Computed values

Within PBEsol, ordered W0.5Mo0.5O3 in P4cc, tetragonal (+0.5% biaxial strain in the (001) plane) is found to have a mean atomic volume of 13.5 Å^3/atom.
cubic PbTiO3 in Pm-3m was studied in PBE+U, where its hole conductivity effective mass (directional harmonic mean) equals 0.457 m_e.
When unstrained AlSb (F-43m) is measured, the smallest direct gap is 2.22 eV (300 K). Within B3LYP, AlSb (aluminium antimonide) (+3% uniaxial strain along [001]) is found to have a calculated minimum vertical band gap of 2.743 eV.
Li3Bi in P63/mmc (-0.8% uniaxial strain along [0001]) was studied in GLLB-SC, where its effective mass of electrons equals 0.30 m_e.
Experiment gives BiMnO3 (monoclinic perovskite, C2) at ambient pressure an ordered moment of 3.2 μB (for Mn, 20 K, neutron powder diffraction). Within PBEsol, BiMnO3 in P4mm (at 6 GPa) is found to have a DOS near EF (about ±0.2 eV) of 0.303 states/eV per atom, a spin polarisation near the Fermi level of -25.04 % and a largest on-site spin moment of 3.271 μB.
Within LDA, a sheet of HfZrS4 (+1.2% uniaxial strain along a shortest lattice vector) is found to have an E(ε) − E(0) of 1.379 meV per atom and a uniaxial membrane stress (negative in compression) of 0.981 N/m.
A two-dimensional crystal of SeMoO6 was studied in HSEsol, where its calculated electronic band gap equals 0.00 eV.
SnSiGe2 in I-42d was studied in GFN1-xTB (tight binding), where its frequency of the lowest Γ-point optical mode (negative values denote imaginary frequencies) equals 40.56 cm⁻¹.
MgCdZn8Se10 in P3m1, trigonal was studied in PBEsol, where its mean atomic volume equals 23.3 Å^3/atom.
Experimentally, ScN (Fm-3m) has a volume of 11.39 Å³/atom (diffraction). zinc blende scandium(III) nitride was studied in PET-MAD-S 1.6 (machine-learned potential), where its mean atomic volume equals 14.4 Å^3/atom.
Al3BSb2As2 in Pmm2 was studied in PBE (remark: without LO-TO splitting), where its highest phonon wavenumber at q = 0 (without LO–TO splitting) equals 510 cm⁻¹.
Al2Sc3N5 in C2/m was studied in PBEsol, where its mean atomic volume equals 10.2 Å^3/atom.
WMoTe4 in C2/m (-0.75% uniaxial strain along [010]) was studied in rev-vdW-DF2, where its E(ε) − E(0) equals 0.583 meV per atom and its stress along the uniaxial loading direction (positive for tension) equals -0.943 GPa.
Fe2CoPt in P4mm, tetragonal was studied in PBEsol, where its mean atomic volume equals 12.2 Å^3/atom.
WMo2VS8 in P3m1 (+3% uniaxial strain along [11-20]) was studied in PBE+D3(BJ), where its average lateral strain equals -0.562 %.
La2VO5 in I4/m, tetragonal was studied in PBE+U, where its lattice parameter a equals 8.891 angstrom and its c equals 6.060 angstrom.